Calculated properties

Task: estimate the PBEsol+DMFT result for ZrTiZn4 (space group F-43m).
Answer: maximum PM-phase persistent d-shell moment 1.122 μB, largest unscreened (instantaneous) d-shell local moment 1.973 μB and quasiparticle mass enhancement factor m*/m_b 1.688

Task: estimate the PET-OMAD-S (machine-learned potential) result for BaAgGa3 (space group I4mm).
Answer: ΔE_f -0.4 eV atom⁻¹

Task: estimate the HSEsol result for Ti3Mn (space group Immm).
Answer: theoretical band gap 0.0 eV

Task: estimate the MGGAC result for EuCu2Sn2 (space group C2/m) (on the lattice of CaCu2Sn2).
Answer: spin polarisation near the Fermi level 61.88 % and maximum local spin moment 6.504 μB

Q: What does PBEsol give for InGa3As2Sb2 (space group Amm2)?
A: The Debye temperature from elastic constants is 256.8 K.

Task: estimate the PBEsol result for C11b MoGe2 (-1.6% uniaxial strain along [001]).
Answer: theoretical band gap 0.0 eV
Experiment gives unstrained MoGe2 (phase not stated) a band gap of 0 eV (metallic, no gap).

Q: What does HSE06 give for PdSnIn2 (space group Cmmm)?
A: The V/N is 25 Å^3/atom.

Task: estimate the PBEsol result for CaNi4O8 (space group R-3m) (-0.5% uniaxial strain along [0001]).
Answer: DOS near E_F (about ±0.4 eV) 0.615 states/eV per atom, spin polarisation near the Fermi level 32.60 %, maximum local spin moment 1.230 μB, strain energy per atom 0.099 meV/atom and uniaxial stress (+ tensile, − compressive) -0.535 GPa

Task: estimate the r2SCAN result for TiCo2Al3 (space group P4/mmm).
Answer: ΔE_f -0.5 eV atom⁻¹

Task: estimate the PET-OMat-S (machine-learned potential) result for AgBi3S6 (space group P-1) (+0.8% uniaxial strain along [010]).
Answer: lowest zone-center optical phonon frequency (negative if imaginary) 29.15 1/cm

Q: What does PBEsol give for In4BSb5 (space group Imm2)?
A: The DOS near E_F (about ±0.2 eV) is 0.063 states/eV per atom, the Voigt–Reuss–Hill shear modulus is 24.10 GPa, the isotropic Young's modulus in the Voigt–Reuss–Hill (VRH) scheme is 61.94 GPa, the VRH Poisson's ratio is 0.285, the H_V (empirical estimate) is 3.639 GPa and the v_L (polycrystal) is 3.699 km/s.

Task: estimate the SevenNet-0 (machine-learned potential) result for Cu2Al2Se3S (space group C2).
Answer: ΔE_f -0.7 eV atom⁻¹

Task: estimate the r2SCAN result for BaSnF6 (space group Fm-3m) (+0.8% biaxial strain in the (001) plane).
Answer: mass density 3.194 g/cm3, mean nearest-neighbor separation 2.051 angstrom, shortest bond length from Ba to its first coordination sphere 2.581 angstrom, longest Ba–neighbour distance in the first coordination sphere 2.619 angstrom and lattice strain Δd/d_0 of the (001) planes -0.134 %

Q: What does BEEF-vdW give for Cu4HfTe4 (space group I-42m)?
A: The harmonic mean of the directional hole effective masses is 0.544 m_0.

Q: What does LDA give for Ga4P3N (space group P63mc) (remark: doubtful: it includes the strain energy of another functional's geometry)?
A: The E_mix (ref. GaN and GaP, both P63mc) is 108.1 meV/atom.

Q: What does LDA give for B4 ZnO (+0.8% biaxial strain in the (11-20) plane)?
A: The theoretical band gap is 0.7 eV.
In the lab, unstrained ZnO (P63mc) shows a band gap of 3.44 eV.

Task: estimate the r2SCAN result for Ga2Se5 (space group I4/m).
Answer: electron effective mass 0.25 m_0

Q: What does SevenNet-0 (machine-learned potential) give for Na2AlH5 (space group P4/mmm)?
A: The lowest zone-center optical phonon frequency (negative if imaginary) is -291.7 1/cm.

Task: estimate the OFR2 result for Al4Sb3As (space group Pm-3m).
Answer: V/N 22 Å^3/atom

Task: estimate the r2SCAN result for Ga3P2Sb (space group I-4m2) (at 6 GPa) (remark: without LO-TO splitting).
Answer: highest-frequency Γ mode without LO–TO splitting 379 1/cm
Experiment gives Ga3P2Sb (alloy, F-43m) a highest zone-centre phonon of 335 cm⁻¹ (film, Raman scattering).

Task: estimate the r2SCAN result for Na2MgSnSe4 (space group I-4) (at 2 GPa).
Answer: volume change -9.648 %

Task: estimate the r2SCAN result for CdSiN2 (space group I-42d) (-1.2% biaxial strain in the (001) plane) (remark: without LO-TO splitting).
Answer: highest-frequency Γ mode without LO–TO splitting 928 1/cm

Task: estimate the r2SCAN+D3(BJ)-ATM result for YInV2O8 (space group I-4) (remark: without LO-TO splitting).
Answer: highest-frequency Γ mode without LO–TO splitting 841 1/cm

Q: What does GAM give for CsNaSe (space group P4/nmm)?
A: The theoretical smallest direct gap is 1.812 eV.